Task: estimate the PBEsol result for Sc2GeO5 (C2/c).
Answer: volume 13 Å³ per atom
Measurements on it find a volume of 12.69 Å³/atom (diffraction).

Task: estimate the PBEsol result for Au4PtY5 (No. 123).
Answer: volume 22 Å³ per atom

Q: What does N12 give for Ca2Sr2SiGe3N4 (No. 6)?
A: The volume is 16 Å³ per atom.

Task: estimate the PBEsol result for Mg3ZnCd2S4Se2 (P1).
Answer: volume 24 Å³ per atom

Task: estimate the PET-OMAD-S (machine-learned potential) result for Na2K3I5 (No. 71).
Answer: volume 39 Å³ per atom

Task: estimate the MACE-MPA-0 (machine-learned potential) result for Mn2TiO6 (No. 162) (remark: not the ground state).
Answer: volume 10 Å³ per atom

Q: What does r²SCAN+D3(BJ) give for Pd2Te2SeS (No. 156)?
A: The volume is 21 Å³ per atom.

Task: estimate the PET-OMat-S (machine-learned potential) result for Y2CoPdC (C2/m).
Answer: volume 18 Å³ per atom

Q: What does r2SCAN give for Mn3Fe2Co (Cmm2) (remark: doubtful: it relaxed to a cell whose proportions differ from the given one's by over 8%)?
A: The volume is 13 Å³ per atom.

Q: What does PET-OMat-S (machine-learned potential) give for Ga3IrLa (No. 42)?
A: The volume is 20 Å³ per atom.

Task: estimate the PET-OMat-S (machine-learned potential) result for Cs2ZnSnTe4 (I-42m).
Answer: volume 41 Å³ per atom

Q: What does CHGNet 0.3.0 (machine-learned potential) give for NbO (No. 221)?
A: The volume is 13 Å³ per atom.
Experimentally, it has a volume of 12.44 Å³/atom (diffraction).

Q: What does PBEsol give for Mg2RhSi (P63/mmc)?
A: The volume is 16 Å³ per atom.

Task: estimate the MACE-MPA-0 (machine-learned potential) result for NiCu5 (Amm2).
Answer: volume 12 Å³ per atom

Task: estimate the r2SCAN result for Zn3Ni4Ge (No. 139).
Answer: volume 12 Å³ per atom

Q: What does MACE-MPA-0 (machine-learned potential) give for AgSc3Mg2 (No. 123)?
A: The volume is 22 Å³ per atom.

Task: estimate the r2SCAN result for AlNiPdHf (No. 186).
Answer: volume 16 Å³ per atom

Task: estimate the SevenNet-l3i5 (machine-learned potential) result for WMoS3 (No. 6).
Answer: volume 17 Å³ per atom

Q: What does r2SCAN give for Ti6CSb2 (No. 225)?
A: The volume is 16 Å³ per atom.

Task: estimate the PBEsol result for Zr2Ni2Ag (P4/mbm).
Answer: volume 16 Å³ per atom

Q: What does PBEsol give for U2Ru2Sn (P4/mbm)?
A: The volume is 19 Å³ per atom.

Q: What does MACE-MPA-0 (machine-learned potential) give for Ga3BN3P (No. 156)?
A: The volume is 12 Å³ per atom.

Q: What does SevenNet-0 (machine-learned potential) give for Ir2La3Ca2 (No. 12)?
A: The volume is 30 Å³ per atom.

Q: What does PBEsol give for Cu4NiCo3 (No. 42)?
A: The volume is 11 Å³ per atom.

Q: What does r2SCAN give for MgBa5 (No. 12)?
A: The volume is 58 Å³ per atom.

Task: estimate the r2SCAN result for Y3ScGeBiTe2 (No. 6).
Answer: volume 28 Å³ per atom

Q: What does MACE-MPA-0 (machine-learned potential) give for Pd4Fe (No. 87)?
A: The volume is 15 Å³ per atom.

Q: What does r2SCAN give for FeMn3B4 (No. 6)?
A: The volume is 8 Å³ per atom.

Q: What does MACE-MPA-0 (machine-learned potential) give for TiS2 (No. 136)?
A: The volume is 20 Å³ per atom.
In the lab, TiS2 (C2/m) shows a volume of 39.12 Å³/atom (diffraction).

Task: estimate the HSE06 result for SiO2 (No. 227).
Answer: volume 17 Å³ per atom
As measured, it has a volume of 15.04 Å³/atom (diffraction).

Task: estimate the PBEsol result for IrMn3Ti2Hf2 (No. 47).
Answer: volume 14 Å³ per atom

Task: estimate the PBEsol result for Sn3In3Sr2BaH3 (No. 146).
Answer: volume 24 Å³ per atom